Simulation summary

Crystal	Symmetry	Theory	Volume [Å³ per atom]	experimental value
CuAu-I ordered InGaAs2	-	SevenNet-0 (machine-learned potential)	27	-
Cd10SeSTe8	Pm	DFT-PBEsol	32	-
HfTi2N3	P-3m1	SevenNet-l3i5 (machine-learned potential)	10	-
WC	P63mc	DFT (r2SCAN)	13	WC (P-6m2): volume = 10.38 Å³/atom (300 K, diffraction)
CsCl-type CoAl	-	DFT (LDA)	11	-
TiP-type HfP	P63/mmc	DFT-PBEsol	18	-
In4Ga4P2Sb5As	Fmm2	PET-OMat-S (machine-learned potential)	30	-
spinel CdAl2S4	Fd-3m	DFT-PBE	20	CdAl2S4 (I-4): volume = 22.82 Å³/atom (diffraction)
Mg3ZnO4	P-43m	DFT-PBEsol	12	-
Sn2SiGeO8	I-4	SevenNet-0+D3(BJ) (machine-learned potential)	10	-
In3Ga2As5	I-4m2	DFT-PBE	27	-
In3PAs2	Imm2	DFT-PBEsol	27	-
Si5C	Imm2	DFT-PBEsol	16	-
Co2GeSi	P21	PET-OMat-S (machine-learned potential)	12	-
Ti3CN2	P-3m1	DFT-PBE	10	-
In2GaScN4	I-4	DFT-PBE	15	-
AlIn7P3As2Sb3	Pm	PET-OMAD-S (machine-learned potential)	29	-
Co3NiSi4	P21	MACE-MPA-0 (machine-learned potential)	11	-
Ga4TeS3	P3m1	PBE+D3(BJ)	24	-
InBiGaAlSb4	I-4	DFT (r2SCAN)	34	-
zinc blende SiGe	F-43m	PET-OMAD-S (machine-learned potential)	21	-
α-quartz GeO2	-	PET-OMat-S (machine-learned potential)	14	volume = 13.54 Å³/atom (298 K, diffraction)
Hf3ZrSe8	P-3m1	PBE+D3(BJ)	24	-
Ga3AlO6	Cm	DFT (r2SCAN)	10	-
Nb2VCN2	I4/mmm	DFT-PBE	10	-
CdHgSSe	R3m	Stillinger-Weber (force field)	26	-
InAlAs2	Cm	DFT-PBEsol	25	-
Na3LiCr2O8	Amm2	DFT-PBEsol	13	-
rhombohedral Bi2Se3	R-3m	r2SCAN+D3(BJ)	29	volume = 28.38 Å³/atom (diffraction)
La2TaNbO8	P2	MACE-MPA-0 (machine-learned potential)	14	-
BaSrCuO3	Imm2	DFT (LDA)	15	-
Cd4S3Te	Pmm2	DFT-PBEsol	27	-